Computed values

With LDA, we obtain for ScBiSTe2 in R3m, rhombohedral a bulk modulus B0 of 49 GPa. With r²SCAN, we obtain for La4AgFeO8 in Cmmm a total magnetic moment per atom of 0.00 μB per atom. With r²SCAN, we obtain for Pt3Pd in Pm-3m, cubic a N(E) within ~0.2 eV of EF of 1.691 states/eV per atom. With GGA-PBE, we obtain for VTaN2 in Imm2, orthorhombic an average volume per atom of 9.9 Å3/atom. Calculations on Ru3LuSi2 in P6/mmm, hexagonal with PET-MAD-S 1.6 (machine-learned potential) yield an average volume per atom of 15.5 Å3/atom. Calculations on GaBP2 in P-4m2 with optB88-vdW yield a CBM effective mass of 0.26 m0. Calculations on cubic GaLaO3 (P = 2 GPa) with MACE-MPA-0 (machine-learned potential) (remark: without LO-TO splitting) yield a highest optical phonon frequency at Γ of 624 cm^-1. Calculations on In3AlGa2Sb6 in P31m with PBE+D4 yield a formation energy from the elements of -0.03 eV atom⁻¹. Experiment gives ZrLi4O4 (phase not stated) a formation enthalpy of -567 kcal/mol (single crystal, 298 K). With GGA-PBEsol, we obtain for ZrLi4O4 in Cmcm, orthorhombic a formation energy from the elements of -2.47 eV atom⁻¹. With PET-OMAD-S (machine-learned potential), we obtain for Al2PCl in R-3m, rhombohedral an average volume per atom of 18.8 Å3/atom. Calculations on ordered Sn0.25Si0.75O2 in Immm, orthorhombic ((001) biaxial strain, ε = -1%) with rigid-ion Morse (force field) yield an average volume per atom of 9.1 Å3/atom. Calculations on YSc4N5 in R-3m (+1% uniaxial strain along [0001]) with GGA-PBEsol yield an average volume per atom of 11.9 Å3/atom. With HSE06@PBE, we obtain for an atomically thin sheet of BiAgCl4 (+4% uniaxial strain along the shortest lattice vector) an electron affinity χ of 4.56 eV. Calculations on W2N in I41/amd, tetragonal (in the unit cell of Ti2N) with SCAN yield a N(E) within ~0.2 eV of EF of 0.638 states/eV per atom. Calculations on SnSi2Ge3 in Imm2 with GGA-PBEsol (remark: doubtful: the gap is so narrow that the bands may be inverted) yield a mh* (harmonic average over directions) of 0.082 m0. With GGA-PBE, we obtain for Fe3MnB4 in Pm, monoclinic a theoretical band gap of 0.00 eV. As measured, unstrained CdS (F-43m) has a volume of 24.81 Å³/atom (diffraction). With r²SCAN, we obtain for rocksalt CdS in Fm-3m, cubic ((001) biaxial strain, ε = +4.5%) an average volume per atom of 21.5 Å3/atom. With GGA-PBEsol, we obtain for ordered Hf0.5Zr0.5O2 in Pmmn, orthorhombic ((001) biaxial strain, ε = -1%) a theoretical lowest direct band-gap energy E_dir of 4.253 eV. Calculations on TiNiSi4 in R-3m with GGA-PBEsol yield a N(E) within ~0.2 eV of EF of 0.342 states/eV per atom. With r²SCAN, we obtain for Rb6ClBr5 in C2/m (-1% biaxial strain in the (100) plane) a longest Rb–X distance (X = first-shell neighbor) of 4.163 Å and a strain along the (100) plane normal of 0.638 %. With rigid-ion Morse (force field), we obtain for Ca2ZrTiO6 in P4/mmm a second-order elastic constant C44 of 81.18 GPa. With MACE-MPA-0 (machine-learned potential), we obtain for Al3Cu3Co in Imm2, orthorhombic ((100) biaxial strain, ε = +0.75%) an energy relative to the unstrained structure of 0.855 meV per atom and a mean biaxial stress (tension positive) of 1.426 GPa. With PET-MAD-S 1.6 (machine-learned potential), we obtain for CuLi2N in P3m1, trigonal (+3% [11-20] uniaxial strain) an average volume per atom of 10.9 Å3/atom. With r²SCAN, we obtain for HfC in P63/mmc, hexagonal (P = 10 GPa) an average volume per atom of 12.7 Å3/atom.